Computed values

| compound | space group | case | method | remark | result | measured |
|---|---|---|---|---|---|---|
| RhO₂F₆ | P-1 | - | PBEsol+SOC | - | max. atomic spin moment m_s 1.309 μB; maximum magnitude of the site-projected orbital moment 0.048 μB | - |
| BeCN2 | I-4m2 | +2% uniaxial strain along [001] | HSE06 | - | calculated bandgap 4.9 eV | - |
| TaZrMo2P4 | Pmm2 | - | PET-OMAD-S (machine-learned potential) | - | bulk modulus B_0 188 GPa | - |
| BaHfP2O8 | P-3m1 | -0.75% biaxial strain in the (0001) plane | PBEsol | - | total energy per atom referenced to zero strain 1.184 meV atom⁻¹; mean in-plane stress (negative in compression) -1.711 GPa | - |
| ordered Cd₀.₂₅Zn₀.₇₅O | P-4m2 | - | HSE06 | - | E_f -1.4 eV atom⁻¹ | - |
| full-Heusler AuBa₂Sb | - | +1.5% biaxial strain in the (001) plane | M08-HX | - | calculated bandgap 2.7 eV | - |
| TlLaSSe | P-6m2 | on the lattice of YTlSSe | B1WC | - | calculated direct gap E_g,dir 2.734 eV | - |
| Pt-Cu-Ag compound PtCu₃Ag₂ | P-3m1 | - | MACE-MPA-0 (machine-learned potential) | - | E_f 0.0 eV atom⁻¹ | - |
| Si₂CN₄ | Aea2 | - | r2SCAN | - | a 5.468 Å; length of lattice vector b 13.93 Å; lattice constant c 4.850 Å; density 2.234 g/cm3; average nearest-neighbour interatomic distance 1.490 Å; minimum distance from Si to its nearest neighbors 1.690 Å | a = 5.44, b = 13.58, c = 4.81 Å (powder, diffraction, on the paper's own axes) |
| ordered Sn₀.₃Si₀.₇ | I-4m2 | - | PBEsol | without LO-TO splitting | highest-frequency Γ mode without LO–TO splitting 461 1/cm | - |
| ordered TiP₀.₂₅Sb₀.₇₅ | Cmmm | - | PET-OMat-S (machine-learned potential) | - | bulk modulus B_0 95 GPa | - |
| Sc-Ti-In compound Sc₃TiIn₄ | I4/mmm | - | PBEsol | - | softest optical mode frequency at q = 0 (negative if unstable) 77.08 1/cm | - |
| ScGaIn2S6 | Pm | on the lattice of ScGaBi2S6 | PBEsol | without LO-TO splitting | highest-frequency Γ mode without LO–TO splitting 391 1/cm | - |
| Sr-Ca-Pt-Al compound SrCaPt₂Al | Imm2 | - | PBEsol | - | volume 22 Å³/atom | - |
| BaCu₂As₂ (barium copper arsenide) | P4/nmm | - | PBEsol | - | softest optical mode frequency at q = 0 (negative if unstable) 52.47 1/cm | - |
| Cu₂AgAsTe₄ | I-42m | +0.8% biaxial strain in the (001) plane | r2SCAN | without LO-TO splitting | highest-frequency Γ mode without LO–TO splitting 195 1/cm | - |